| formula | symmetry | case | theory | remark | result | expt. |
|---|---|---|---|---|---|---|
| Fe | I4/mmm, #139 | substitutional Mn dopant, 1 in 32 | PBE | - | DOS within ~0.4 eV of EF 1.244 states/eV per atom; spin polarisation near the Fermi level -0.53 %; cell spin magnetic moment 0.859 μB; max. atomic spin moment ms 2.135 μB | - |
| Al2NP | R-3m | (11-20) surface, 6.3 Å film | PBEsol | - | avg. NN distance rNN 2.012 angstrom; film thickness t from the outermost nuclear positions 6.253 angstrom; shortest interatomic distance d_min 1.879 angstrom | - |
| Mg4ZnO5 | I4/m | (110) surface, 9.4 Å film | PBEsol | - | ionization potential (IP) 4.79 eV | - |
| 2H-BaMnO3 | P63/mmc | - | PET-OMat-S (machine-learned potential) | - | mean atomic volume 14.4 Å³/atom | volume = 13.54 Å³/atom (diffraction) |
| GaAlNAs | P3m1 | (11-20) surface, 5.3 Å film | PBE | - | calculated electronic band gap 0.54 eV | - |
| ordered Sn0.25Ge1.75C | Cm, #8 | Ge-site P (site 1 of 7), 1 in 21 | r2SCAN+D3(BJ) | - | DOS within ~0.4 eV of EF 0.173 states/eV per atom | - |
| ε-InSe | P-6m2 | sheet, 1 layer | LDA | doubtful: it includes the strain energy of another functional's geometry | enthalpy of formation -0.43 eV atom⁻¹ | - |
| rock-salt RbBr | Fm-3m | neutral Br vacancy, 32-atom cell | PBE | doubtful: the moment doesn't fit the electron count, so bands are partly filled on this k-mesh | cell spin magnetic moment 0.750 μB; max. atomic spin moment ms 0.098 μB | - |